Cs2FCl (R-3m), neutral Cs vacancy, under -1.2% of biaxial strain in the (0001) plane (on the ordered crystal's own axes), 28-atom cell
functional: GGA-PBEsol
computed maximum gap around the Fermi energy: 5.163 eV
computed HOMO-LUMO gap: 0.000 eV

S1 Se1 Sn1 (P63mc), sheet, 1-layer-thick film
functional: r2SCAN+D3(BJ)
remark: doubtful
VBM depth below vacuum: 6.60 eV

cesium hexachlorohafnate (Fm-3m), (111)-oriented surface, 11.9 Å thick film
functional: GGA-PBEsol
avg. NN distance rNN: 2.699 Å
separation of the film's two opposite outermost atomic planes: 8.833 Å
shortest interatomic distance d_min: 2.436 Å

Mo1 O6 Ta1 V2 (R3)
functional: WC
remark: doubtful
net magnetization: 0.30 μB/atom

2H-aluminum nitride, neutral N_i, -0.5% biaxial (0001) strain, 36-atom supercell, N-rich conditions
functional: PBEsol+D3
remark: doubtful: it includes the strain energy of another functional's geometry
E_form: 4.42 eV

1T-tantalum(IV) sulfide, sheet, 4-layer-thick film
functional: GGA-PBE
density of states N(E) averaged over approximately EF ± 0.2 eV: 0.479 states/eV per atom

HfZrN2 (P-3m1)
functional: SevenNet-0 (machine-learned potential)
elastic tensor component C44: 121.9 GPa
polycrystalline Poisson's ratio ν (Hill average): 0.340

cubic silicon nitride
functional: PET-OMAD-S (machine-learned potential)
ΔEf: -1.18 eV atom⁻¹
experimental value: formation enthalpy -776 kJ/mol (powder, oxide melt drop solution calorimetry)

Al2 In1 N2 P1 (P3m1), (11-20)-oriented surface, 5.2 Å thick film
functional: AM05
CBM depth below vacuum: 4.35 eV

C3 Si5 (Cm), (010)-oriented surface, 8.0 Å thick film
functional: r²SCAN
remark: doubtful: the cells may differ in a second way, such as a distortion that only some of them made, so their differences needn't come from the stated change
VBM depth below vacuum: 4.67 eV

Bi1 Sb1 Se2 Te1, I_Se (next to 1 Bi and 2 Sb) in a sheet, sublattice concentration 1/8
functional: HSE03
computed maximum gap around the Fermi energy: 1.051 eV
computed HOMO-LUMO gap: 0.000 eV

tetragonal zirconium oxide, (100)-oriented surface, 7.2 Å thick film
functional: MACE-MPA-0 (machine-learned potential)
surface formation energy: 0.81 J m⁻²
experimental value: ZrO2 (tetragonal, P42/nmc): mean surface energy 0.9 J/m² (nanostructure, surface enthalpy, nanocrystalline samples, area from XRD crystallite size, oxide melt solution calorimetry)

N4 Nb2 Ta1 Ti1 (P3m1), neutral V_N (next to 3 Nb and 3 Ta), supercell size: 32 atoms
functional: r²SCAN
mean radial shift ⟨Δr⟩ of the defect's first neighbours (negative if inward): 0.018 Å
maximum host-atom displacement: 0.020 Å

Al2 Cu1 Ni1 (P4/mmm), (110)-oriented surface, 4.1 Å thick film
functional: GGA-PBE
density of states N(E) averaged over approximately EF ± 0.2 eV: 0.368 states/eV per atom

CoSb2O6 (P42/mnm), (100) surface, 9.3 Å film
functional: GGA-PBEsol
avg. NN distance rNN: 1.969 Å
separation of the film's two opposite outermost atomic planes: 9.014 Å
shortest interatomic distance d_min: 1.926 Å

C49 zirconium disilicide, (110)-oriented surface, 7.1 Å thick film
functional: LDA
electron work function: 3.40 eV
experimental value: ZrSi2 (Cmcm): work function 3.95 eV

Cu1 O2 Ti1 (R-3m), (11-20)-oriented surface, 8.7 Å thick film
functional: GGA-PBEsol
electron work function: 3.32 eV

Cl4 Pb1 Sr1 (R-3m)
functional: GGA-PBEsol
remark: doubtful: it includes the strain energy of another functional's geometry
ΔEf: -1.88 eV atom⁻¹

cubic niobium mononitride
functional: GGA-PBEsol
a-axis lattice constant: 4.380 Å
calculated density: 8.453 g/cm3
avg. NN distance rNN: 2.190 Å
N–neighbour distance averaged over the 6 closest atoms: 2.190 Å
experimental value: a = 4.38 Å (B1 (rock-salt)), density 8.3 g/cm³ (δ, cubic)

ordered Na0.5Li0.5C (Imm2), (100)-oriented surface, 8.1 Å thick film
functional: HSE06@PBE
CBM depth below vacuum: 0.76 eV

Hf1 Se6 Ta1 Zr1 (Cm), sheet, 1-layer-thick film
functional: PBE+D3(BJ)
avg. NN distance rNN: 2.634 Å
height difference Δz between the highest and lowest atoms: 3.282 Å
a-axis lattice constant: 3.631 Å
lattice parameter b: 18.91 Å

fcc copper, neutral Cu_i, 27-atom simulation cell, with respect to the elemental phases
functional: GGA-PBEsol
remark: doubtful
E_form: 4.89 eV

Ca1 N2 Sr1 Zn1 (Cmcm)
functional: HSE06@PBE
computed bandgap energy: 1.83 eV

ordered WS1.5Se0.5 (P3m1)
functional: PBE+D3(BJ)
computed maximum gap around the Fermi energy: 0.814 eV
computed HOMO-LUMO gap: 0.814 eV

Al2 Mg1 (P-3m1), (11-20)-oriented surface, 7.4 Å thick film
functional: PBE+D3(BJ)
remark: doubtful
density of states N(E) averaged over approximately EF ± 0.2 eV: 0.536 states/eV per atom

rock-salt cadmium(II) sulfide, Au_Cd, sublattice concentration 1/16
functional: r²SCAN
a-axis lattice constant: 5.469 Å
average of the 6 shortest interatomic distances from the doping site: 2.681 Å
relative change in mean atomic volume: 0.277 %

Li2ReCl6 (R-3)
functional: PBE+D3(BJ)
a-axis lattice constant: 6.168 Å
cell parameter along the c axis: 17.15 Å
calculated density: 3.640 g/cm3
avg. NN distance rNN: 2.402 Å
average interlayer distance d: 5.717 Å

RuPdZnPb (P4mm)
functional: MACE-MPA-0 (machine-learned potential)
elastic tensor component C44: 29.81 GPa
polycrystalline Poisson's ratio ν (Hill average): 0.386
polycrystalline longitudinal sound velocity: 3.525 km s⁻¹
polycrystalline transverse sound velocity: 1.517 km s⁻¹
Debye temperature from elastic constants: 198.9 K

rock-salt MgS (Fm-3m), (001) surface, 10.4 Å film
functional: GGA-PBE
CBM depth below vacuum: 2.70 eV

BiSb3Se2Te4 (Pm), sheet, 2 layers
functional: HSE06@PBE
computed smallest direct gap: 0.700 eV

Ni2Si (Pnma), (100) surface, 7.5 Å film
functional: r²SCAN
remark: doubtful: it includes the strain energy of another functional's geometry
surface formation energy: 1.96 J m⁻²

Ga1 Hf5 Sn3 (P63/mcm), Sc_Hf (8-fold site), sublattice concentration 1/20
functional: GGA-PBEsol
a-axis lattice constant: 8.541 Å
cell parameter along the c axis: 5.761 Å
average of the 8 shortest interatomic distances from the doping site: 2.977 Å
relative change in mean atomic volume: 0.179 %